Simulation summary

DFT (LDA) run on orthorhombic FeRh in Pmma (remark: not the ground state; doubtful) finished: mean Fermi velocity = 2.360 10⁵ m/s
vdW-DF2 run on orthorhombic ordered Ta₀.₅Nb₀.₅As in Imm2, -1.2% biaxial strain in the (001) plane finished: lowest optical phonon at the zone centre (negative if imaginary) = 117.4 cm⁻¹
DFT-r2SCAN run on rhombohedral BrCsF₆ in R-3m, +1.5% uniaxial strain along [0001] finished: energy relative to the unstrained cell = -0.044 meV/atom, uniaxial stress, positive in tension = 0.234 GPa
DFT-HSE06 run on rhombohedral CuHf₃PtZr₃ in R3 (remark: without LO-TO splitting) finished: highest zone-center phonon frequency = 228 cm-1
sX-LDA run on rhombohedral CaFeS₆Sc₂ in R-3 finished: calculated band gap = 0.00 eV
DFT-r2SCAN run on tetragonal Nb₃Ru₅Ti₂ in P4/mmm, +3% shear strain between [001] and [110] finished: density of states within about 0.2 eV of the Fermi level = 0.870 states/eV per atom, energy relative to the unstrained cell = 3.337 meV/atom, shear stress = 2.395 GPa
DFT-PBEsol run on tetragonal Ge₂Mn₂U in I4/mmm (remark: doubtful: the average over energy may be far from the value at the Fermi level itself, and can even change the other way) finished: density of states within about 0.2 eV of the Fermi level = 1.611 states/eV per atom
DFT-HSE06 run on Cd3Y4Fe2 in P2/m, spins alternating (010) planes finished: calculated band gap = 0.00 eV
MACE-MPA-0 (machine-learned potential) run on trigonal GeLaO₆Te in P312 finished: volume = 14.1 Å³/atom
DFT-r2SCAN run on tetragonal Cu₄Ti₃ in I4/mmm finished: density of states within about 0.2 eV of the Fermi level = 0.390 states/eV per atom, spin polarisation near the Fermi level = -7.22 %, largest spin moment on one atom = 0.386 μB; vs observed: ordered moment 0.17 μB (single crystal, for Ti, 5 K, single-crystal neutron diffraction)
DFT-r2SCAN run on Fe2NiZnN in P4/mmm finished: density of states within about 0.2 eV of the Fermi level = 0.419 states/eV per atom, spin polarisation near the Fermi level = -64.14 %, largest spin moment on one atom = 2.441 μB
DFT-r2SCAN run on rhombohedral B₃Cr in R-3m finished: lattice constant a = 2.916 Å, lattice constant c = 24.09 Å, density = 4.740 g/cm³, mean distance to the nearest neighbour = 1.803 Å
DFT (LDA) run on orthorhombic CaH₅Ti in Imma finished: net magnetic moment = 0.00 μB/atom
mBEEF run on tetragonal AgTi₂ in I4/mmm, -2.25% uniaxial strain along [001] finished: volume = 16.9 Å³/atom
TPSSh run on Sr5TaSb3O15 in P3m1 finished: calculated band gap = 2.36 eV
DFT-r2SCAN run on monoclinic Hf₂Pd₉Pt₃Sc₂ in C2/m finished: formation energy = -0.99 eV/atom
DFT-r2SCAN run on orthorhombic ordered ScSn₀.₇₅Ge₀.₂₅ in Pmm2, -3% uniaxial strain along [001] finished: density of states within about 0.2 eV of the Fermi level = 0.548 states/eV per atom, energy relative to the unstrained cell = 11.50 meV/atom, uniaxial stress, positive in tension = -5.385 GPa
DFT-HSE06 run on orthorhombic CoFe₆Ni in Cmmm, +4.5% shear strain between [010] and [100] finished: calculated band gap = 0.00 eV
DFT-r2SCAN run on hexagonal MnPRu in P-62m (remark: not the ground state) finished: bulk modulus = 196 GPa; vs observed: bulk modulus 158 GPa (hexagonal Fe2P-type, powder, 300 K, high-pressure synchrotron XRD)
r²SCAN+D3(BJ) run on monoclinic O₃S in P2₁/c finished: lattice constant a = 6.034 Å, lattice constant b = 4.036 Å, lattice constant c = 8.819 Å, density = 2.631 g/cm³, mean distance to the nearest neighbour = 1.458 Å, β of the conventional cell = 109.7 °; vs observed: a = 6.2, b = 4.06, c = 9.31 Å (X-ray diffraction, on the paper's own axes), density 2.42 g/cm³ (asbestos-like form)
DFT-HSE06 run on ZnAc2O4 in I4/mmm, +1% biaxial strain in the (001) plane finished: strain normal to the (001) plane = -0.819 %
DFT (LDA) run on monoclinic In₄Ni₃PtSr₄ in Pm finished: density of states within about 0.4 eV of the Fermi level = 0.646 states/eV per atom
r²SCAN+D3(BJ)-ATM run on Hf2Pd3Au4 in C2/m, +2.4% uniaxial strain along [010] finished: density of states within about 0.2 eV of the Fermi level = 0.321 states/eV per atom
DFT-HSE06 run on monoclinic AgInSn in C2/m (remark: doubtful: it relaxed to a cell whose proportions differ from the given one's by over 8%) finished: volume = 25.0 Å³/atom
BEEF-vdW run on tetragonal Ga₂In in I4/mmm, +2% biaxial strain in the (001) plane (remark: doubtful: the k-mesh, or the interpolation on it, may be too coarse) finished: energy relative to the unstrained cell = 2.356 meV/atom, mean in-plane stress, positive in tension = 0.658 GPa
GAM run on orthorhombic Mg₄S₇Sn₃ in Imm2 (remark: doubtful: it includes the strain energy of another functional's geometry) finished: formation energy = -0.59 eV/atom
DFT-r2SCAN run on tetragonal C₄NbZr₄ in I4/m finished: density of states within about 0.2 eV of the Fermi level = 0.466 states/eV per atom, shear modulus (Hill average) = 126.5 GPa, Young's modulus (Hill average) = 312.6 GPa, elastic constant C11 = 385.4 GPa, elastic constant C12 = 78.74 GPa, elastic constant C13 = 121.4 GPa
SevenNet-0 (machine-learned potential) run on YPtNi3Pd in Imma finished: shear modulus (Hill average) = 54.07 GPa, Young's modulus (Hill average) = 145.4 GPa, Poisson's ratio (Hill average) = 0.345, longitudinal speed of sound in a polycrystal = 4.738 km/s, transverse speed of sound in a polycrystal = 2.305 km/s, elastic Debye temperature = 309.9 K
DFT-r2SCAN run on tetragonal GeMn₄Nb₂Si in P4/mmm (remark: doubtful: it relaxed to a cell whose proportions differ from the given one's by over 8%; without LO-TO splitting) finished: highest zone-center phonon frequency = 295 cm-1
DFT-r2SCAN run on HgCd4S2Te3 in R3m, on the lattice of HgZn4S2Te3 finished: mean distance to the nearest neighbour = 2.522 Å, mean distance from the Cd site to its 4 nearest neighbours = 2.559 Å
DFT-r2SCAN run on Ta4Nb7 in P-1, -1.5% biaxial strain in the (001) plane, other dimensions held finished: mean distance to the nearest neighbour = 2.808 Å, shortest distance from Nb to its first shell of neighbours = 2.792 Å, longest distance from Nb to its first shell of neighbours = 2.872 Å
DFT-PBEsol run on trigonal Al₂Fe₉Si in P-3m1 finished: elastic constant C13 = 95.38 GPa, elastic constant C33 = 379.7 GPa, elastic constant C44 = 58.37 GPa, largest spin moment on one atom = 2.273 μB, Poisson's ratio (Hill average) = 0.347, longitudinal speed of sound in a polycrystal = 6.245 km/s